* W₂MoO₉ (Cmmm), -1.2% strain applied along the [010] axis: PBEsol lattice constant a 7.428 Å, lattice constant b 12.64 Å, lattice constant c 3.805 Å, density 5.647 g/cm³, mean distance to the nearest neighbour 1.896 Å, shortest distance from W to its first shell of neighbours 1.894 Å
* NaMnF₄ (P2₁/c), +3% equibiaxial strain in (001): PBE lattice constant a 5.996 Å, lattice constant b 5.148 Å, lattice constant c 5.791 Å, density 3.028 g/cm³, mean distance to the nearest neighbour 1.942 Å, shortest distance from Mn to its first shell of neighbours 1.853 Å; vs observed: NaMnF4 (P21/c): a = 5.736, b = 4.892, c = 5.748 Å (single crystal, single-crystal X-ray diffraction, on the paper's own axes)
* GaBPSb (P3m1): LDA lattice constant a 3.717 Å, lattice constant c 6.224 Å, density 5.202 g/cm³, mean distance to the nearest neighbour 2.135 Å, shortest distance from Sb to its first shell of neighbours 2.284 Å, longest distance from Sb to its first shell of neighbours 2.284 Å
* HfSnO₄ (P2/c), -2.4% equibiaxial strain in (010): PBE lattice constant a 5.546 Å, lattice constant b 5.843 Å, lattice constant c 5.880 Å, density 7.169 g/cm³, mean distance to the nearest neighbour 2.060 Å, shortest distance from Hf to its first shell of neighbours 2.049 Å
* Cu2Mn5Si4O14 (P-1): PBE+U lattice constant a 5.685 Å, lattice constant b 7.510 Å, lattice constant c 8.160 Å
* CdZnF₄ (Cmmm), under an applied pressure of 3 GPa: PBEsol lattice constant a 6.881 Å, lattice constant b 6.917 Å, lattice constant c 3.283 Å, density 5.394 g/cm³, mean distance to the nearest neighbour 2.041 Å, shortest distance from F to its first shell of neighbours 1.969 Å
* Y₂Ga₂AlInN₆ (P1), +1.5% strain applied along the [001] axis: LDA lattice constant a 5.209 Å, lattice constant b 5.913 Å, lattice constant c 6.023 Å, density 5.630 g/cm³, mean distance to the nearest neighbour 1.977 Å, shortest distance from Y to its first shell of neighbours 2.214 Å
* nevskite (bismuth monoselenide) (P-3m1), +0.8% equibiaxial strain in (0001): PBE+D3(BJ) lattice constant a 4.251 Å, lattice constant c 22.40 Å, density 8.184 g/cm³, mean distance to the nearest neighbour 2.939 Å, shortest distance from Se to its first shell of neighbours 2.876 Å, longest distance from Se to its first shell of neighbours 3.093 Å; vs observed: unstrained BiSe (P-3m1): a = 5.99 Å (298 K), density = 7.98 g/cm³